Simulation summary

fcc Ag(001), 12.4-Å-thick slab
functional: DFT-PBE
average distance from each atom to its closest neighbor: 2.914 Å
film thickness measured between the outermost atomic centers: 10.28 Å
minimum atomic pair distance r_min: 2.905 Å

WSTe (#164), I-on-Te substitution (I_Te), 1 in every 8, with -2.25% equibiaxial strain parallel to (0001) in the ordered crystal's frame
functional: PBE+D3(BJ)
calculated E_LUMO − E_HOMO: 0.000 eV

GaInS2 (#160), Cd-on-Ga substitution (Cd_Ga), on 1 of 7 sublattice sites
functional: PET-OMAD-S+D3(BJ) (machine-learned potential)
energy of substitution: 0.41 eV

Al5GaAs6 (#25), Se-on-As substitution (Se_As) (site 3 of 4), on 1 of 24 sublattice sites
functional: DFT (r2SCAN)
a-axis length: 4.024 Å
unit-cell edge length b: 12.03 Å
c lattice constant: 5.672 Å
mean distance between the dopant and its 4 nearest neighbours: 2.562 Å
volume change per atom: 0.100 %

rhombohedral Al4C3(10-11), 8.7-Å-thick slab
functional: DFT-PBEsol
electron affinity: 2.88 eV

HfSSe (#156), freestanding sheet, thickness of 5 layers
functional: HSE06@PBE
valence band maximum below the vacuum level: 6.11 eV

Ag4Na4SeSTe2 (#107), neutral Te monovacancy (V_Te), 24-atom supercell, referenced to the pure elements
functional: PET-OMat-S+D3(BJ) (machine-learned potential)
E_f: 2.13 eV

In2MgS4 (#141), Se-on-S substitution (Se_S), on 1 of 16 sublattice sites
functional: DFT-PBE
calculated widest DOS gap near the Fermi level EF: 1.644 eV
calculated E_LUMO − E_HOMO: 1.644 eV

Sn3PtSe8 (P2/m), neutral Se vacancy (site 3 of 4), 24-atom cell, from the pure elements
functional: PBE+D3(BJ)
E_f: 1.46 eV

CsZnBr3 (P63/mmc)
functional: DFT-PBEsol
a-axis length: 7.493 Å
c lattice constant: 6.334 Å
density ρ: 4.723 g/cc
average distance from each atom to its closest neighbor: 2.835 Å
Cs–neighbour distance averaged over the 12 closest atoms: 3.818 Å

Ti2Ta3C5 (#12), Nb-on-Ta substitution (Nb_Ta) (site 1 of 2), x_Nb = 11.1%
functional: DFT-PBE
DOS near EF (about ±0.4 eV): 0.299 states/eV per atom

AgAl5 (C2/m), (100) surface, 21.0 Å film
functional: DFT (r2SCAN)
remark: doubtful
DOS near EF (about ±0.2 eV): 0.361 states/eV per atom

TiNbCN (I-4m2)
functional: PET-OMAD-S (machine-learned potential)
volume: 10.3 Å^3/atom

CrMo3N4 (#164)
functional: DFT (r2SCAN)
DOS near EF (about ±0.4 eV): 0.477 states/eV per atom

Hf3Ge3N8 (Imm2), neutral Ge-on-Hf antisite (4-fold site), 28-atom cell
functional: DFT-PBE
average displacement of first-nearest-neighbor atoms away from the defect site: -0.080 Å
maximum atomic displacement in the host lattice: 0.110 Å

CaC2-type SrC2(110), 14.6-Å-thick slab
functional: DFT (r2SCAN)
average distance from each atom to its closest neighbor: 1.763 Å
film thickness measured between the outermost atomic centers: 11.63 Å
minimum atomic pair distance r_min: 1.255 Å

rutile (TiO2), (100) facet, 4.6-Å-thick slab
functional: PBE+U
electron affinity: 4.34 eV
lab value: TiO2 (rutile, P42/mnm): electron affinity = 4 eV (single crystal, derived from Au barrier height, assuming effective mass 9 m0, Au Schottky barrier)

ZnSn3O4 (#25), freestanding sheet, number of layers: 1
functional: DFT (LDA)
remark: doubtful: it relaxed to a cell whose proportions differ from the given one's by over 8%
valence band maximum below the vacuum level: 4.99 eV

β-ZrNCl, freestanding sheet, thickness of 2 layers
functional: PET-MAD-S 1.6+D3(BJ) (machine-learned potential)
energy of cleavage: 0.27 J/m^2

NiCoTiSi6 (#156)
functional: DFT-PBE
DOS near EF (about ±0.4 eV): 0.296 states/eV per atom

cubic BP(110), 9.6-Å-thick slab
functional: revPBE
calculated smallest valence-to-conduction band gap at the same k-point: 1.589 eV
lab value: BP (F-43m): smallest direct gap = 4.25 eV (film, photo- and electroreflectance)

In2Te5(100) (#87), 12.0-Å-thick slab
functional: DFT-PBEsol
electron affinity: 4.41 eV

GdLaO3 (P3m1), (11-20) surface, 3.8 Å film
functional: DFT-PBEsol
surface energy per unit area: 1.00 J/m^2

CsGeI3 (R3m), neutral Ge vacancy, 45-atom cell, from the pure elements
functional: DFT (r2SCAN)
E_f: 1.17 eV